Computed values

[HSE06] MgGeP2O8 (space group C2/m): density = 3.763 g/cm³, mean distance to the nearest neighbour = 1.583 Å, lattice constant a = 7.702 Å, lattice constant b = 5.124 Å, lattice constant c = 6.418 Å, β of the conventional cell = 91.53 °
[rVV10] Ti4S5Se3 (space group Pm): density = 3.924 g/cm³, mean distance to the nearest neighbour = 2.467 Å, lattice constant a = 6.037 Å, lattice constant b = 3.487 Å, lattice constant c = 11.83 Å, β of the conventional cell = 90.56 °
[r2SCAN+D3(BJ)] In2Ga2Te5Se (space group Cm): density = 5.818 g/cm³, mean distance to the nearest neighbour = 2.614 Å, lattice constant a = 21.68 Å, lattice constant b = 4.188 Å, lattice constant c = 6.828 Å, β of the conventional cell = 90.91 °
[r²SCAN] FeGaN8 (space group P-1): density = 4.972 g/cm³, mean distance to the nearest neighbour = 1.470 Å, lattice constant a = 3.957 Å, lattice constant b = 4.651 Å, lattice constant c = 4.748 Å, mean distance from Fe to its 6 nearest neighbours = 1.999 Å
[HSE06] SnThTl2S4 (space group P2/m): density = 6.513 g/cm³, mean distance to the nearest neighbour = 2.916 Å, lattice constant a = 7.294 Å, lattice constant b = 4.195 Å, lattice constant c = 7.766 Å, β of the conventional cell = 107.7 °
[HSE06] CaSr2BaO4 (space group Cmmm): density = 5.029 g/cm³, mean distance to the nearest neighbour = 2.533 Å, lattice constant a = 7.322 Å, lattice constant b = 10.33 Å, lattice constant c = 3.639 Å, mean distance from Sr to its 6 nearest neighbours = 2.584 Å
[r²SCAN] InIr2Ti (space group I4/mmm): density = 14.48 g/cm³, mean distance to the nearest neighbour = 2.753 Å, lattice constant a = 4.194 Å, lattice constant c = 7.133 Å, mean distance from the Ti site to its 12 nearest neighbours = 2.824 Å
[PBEsol] Zn7S5SeTe (space group R3m): density = 5.712 g/cm³, mean distance to the nearest neighbour = 2.516 Å, lattice constant a = 3.616 Å, lattice constant c = 63.49 Å, mean distance from the Zn site to its first shell of neighbours = 2.555 Å
[r²SCAN] MgSc2GeO6 (space group R3): density = 4.436 g/cm³, mean distance to the nearest neighbour = 1.952 Å, lattice constant a = 5.170 Å, lattice constant c = 13.73 Å, mean distance from the Ge site to its 6 nearest neighbours = 1.917 Å
[HSE06] PtCsRbC2 (space group P3m1): density = 5.145 g/cm³, mean distance to the nearest neighbour = 2.209 Å, lattice constant a = 5.586 Å, lattice constant c = 5.224 Å, mean distance from the Cs site to its 12 nearest neighbours = 3.622 Å
[rVV10] Ga2TeSe (space group Pm): density = 5.009 g/cm³, mean distance to the nearest neighbour = 2.543 Å, lattice constant a = 6.921 Å, lattice constant b = 4.022 Å, lattice constant c = 8.620 Å, β of the conventional cell = 107.0 °
[HSE06] Rb3TeF (space group Pm-3m), +2% biaxial strain in the (001) plane: density = 3.792 g/cm³, mean distance to the nearest neighbour = 3.023 Å, shortest distance from Te to its first shell of neighbours = 3.948 Å, longest distance from Te to its first shell of neighbours = 4.005 Å, strain normal to the (001) plane = -0.945 %
[HSE06] CaKI3 (space group Cmcm): density = 3.688 g/cm³, mean distance to the nearest neighbour = 3.224 Å, lattice constant a = 4.598 Å, lattice constant b = 15.40 Å, lattice constant c = 11.70 Å, mean distance from I to its 2 nearest neighbours = 3.153 Å; vs experiment: density = 3.81 g/cm³, a = 4.561, b = 15.086, c = 11.639 Å (on the paper's own axes)
[r²SCAN] D022 Al3Zr: density = 4.094 g/cm³, mean distance to the nearest neighbour = 2.789 Å, lattice constant a = 3.945 Å, lattice constant c = 8.975 Å, mean distance from the Zr site to its 12 nearest neighbours = 2.921 Å; vs experiment: Al3Zr (tetragonal, I4/mmm): density = 4.1 g/cm³
[r²SCAN] AgSbSn2 (space group P4/mmm): density = 7.913 g/cm³, mean distance to the nearest neighbour = 3.121 Å, lattice constant a = 3.292 Å, lattice constant c = 9.041 Å, mean distance from the Sb site to its 12 nearest neighbours = 3.389 Å
[r²SCAN] AlCuMo2 (space group I4/mmm): density = 8.148 g/cm³, mean distance to the nearest neighbour = 2.614 Å, lattice constant a = 3.697 Å, lattice constant c = 8.422 Å, mean distance from the Mo site to its 12 nearest neighbours = 2.739 Å
[r²SCAN] HgCd7Se8 (space group P3m1): density = 5.804 g/cm³, mean distance to the nearest neighbour = 2.657 Å, lattice constant a = 4.345 Å, lattice constant c = 28.34 Å, mean distance from the Se site to its 4 nearest neighbours = 2.659 Å
[r²SCAN] Pd2B (space group P6_3/mmc): density = 9.937 g/cm³, mean distance to the nearest neighbour = 2.165 Å, lattice constant a = 2.906 Å, lattice constant c = 10.22 Å, mean distance from the Pd site to its 3 nearest neighbours = 2.165 Å; vs experiment: Pd2B (orthorhombic, Pnnm): density = 9.93 g/cm³ (theoretical density)
[r²SCAN] BaScZn (space group P4/mmm): density = 4.656 g/cm³, mean distance to the nearest neighbour = 3.174 Å, lattice constant a = 3.568 Å, lattice constant c = 13.87 Å, mean distance from the Sc site to its 5 nearest neighbours = 2.950 Å
[r²SCAN] Pb2GeSi2 (space group R-3m): density = 6.425 g/cm³, mean distance to the nearest neighbour = 2.529 Å, lattice constant a = 3.744 Å, lattice constant c = 69.39 Å, mean distance from the Pb site to its 4 nearest neighbours = 3.288 Å
[r²SCAN] ZrHf3N2S2 (space group P3m1): density = 10.27 g/cm³, mean distance to the nearest neighbour = 2.349 Å, lattice constant a = 3.362 Å, lattice constant c = 11.87 Å, mean distance from the N site to its 6 nearest neighbours = 2.262 Å
[r²SCAN] Bi2Cd4O (space group I4/mmm): density = 8.788 g/cm³, mean distance to the nearest neighbour = 2.503 Å, lattice constant a = 4.782 Å, lattice constant c = 14.60 Å, mean distance from the Cd site to its first shell of neighbours = 2.365 Å
[r2SCAN+D3(BJ)] Pt3S4O2 (space group R3): density = 8.598 g/cm³, mean distance to the nearest neighbour = 2.233 Å, lattice constant a = 5.894 Å, lattice constant c = 14.36 Å, mean distance from O to its 3 nearest neighbours = 2.165 Å, mean distance from S to its 3 nearest neighbours = 2.326 Å
[r²SCAN] IrCr3N (space group Pm-3m): density = 11.08 g/cm³, mean distance to the nearest neighbour = 2.050 Å, mean distance from Cr to its 2 nearest neighbours = 1.893 Å
[r2SCAN+D3(BJ)] AuAsS (space group Cm): density = 8.247 g/cm³, mean distance to the nearest neighbour = 2.330 Å, lattice constant a = 8.178 Å, lattice constant b = 5.590 Å, lattice constant c = 5.751 Å, β of the conventional cell = 111.4 °
[r²SCAN] CaZnGe (space group P4/nmm): density = 4.702 g/cm³, mean distance to the nearest neighbour = 2.786 Å, lattice constant a = 4.248 Å, lattice constant c = 6.971 Å, mean distance from the Zn site to its 12 nearest neighbours = 2.913 Å
[r²SCAN] LiRb2AsF6 (space group Fm-3m): density = 4.177 g/cm³, mean distance to the nearest neighbour = 2.248 Å, lattice constant a = 8.355 Å, mean distance from the Li site to its 6 nearest neighbours = 2.111 Å
[r²SCAN] MoTi2 (space group I4/mmm): density = 6.454 g/cm³, mean distance to the nearest neighbour = 2.692 Å, lattice constant a = 3.213 Å, lattice constant c = 9.556 Å, mean distance from the Ti site to its 14 nearest neighbours = 2.976 Å
[r²SCAN] La2O3 (space group Pnma): density = 6.830 g/cm³, mean distance to the nearest neighbour = 2.419 Å, lattice constant a = 6.304 Å, lattice constant b = 3.600 Å, lattice constant c = 13.96 Å, mean distance from the La site to its first shell of neighbours = 2.571 Å; vs experiment: La2O3 (P-3m1): density = 6.51 g/cm³ (approximate)
[r²SCAN] K3RbFr2H6 (space group Cm): density = 3.345 g/cm³, mean distance to the nearest neighbour = 2.936 Å, lattice constant a = 22.20 Å, lattice constant b = 4.230 Å, lattice constant c = 7.335 Å, β of the conventional cell = 109.3 °
[r²SCAN] Al2Sr3As4 (space group C2/c): density = 4.213 g/cm³, mean distance to the nearest neighbour = 2.679 Å, lattice constant a = 13.55 Å, lattice constant b = 10.47 Å, lattice constant c = 6.852 Å, β of the conventional cell = 90.65 °; vs experiment: density = 4.259 g/cm³ (monoclinic, 200 K, from X-ray cell)
[PBEsol] Ba2SrRuS6 (space group R-3) (remark: not the ground state): density = 4.371 g/cm³, mean distance to the nearest neighbour = 2.550 Å, lattice constant a = 7.398 Å, lattice constant c = 15.77 Å, mean distance from the S site to its first shell of neighbours = 2.347 Å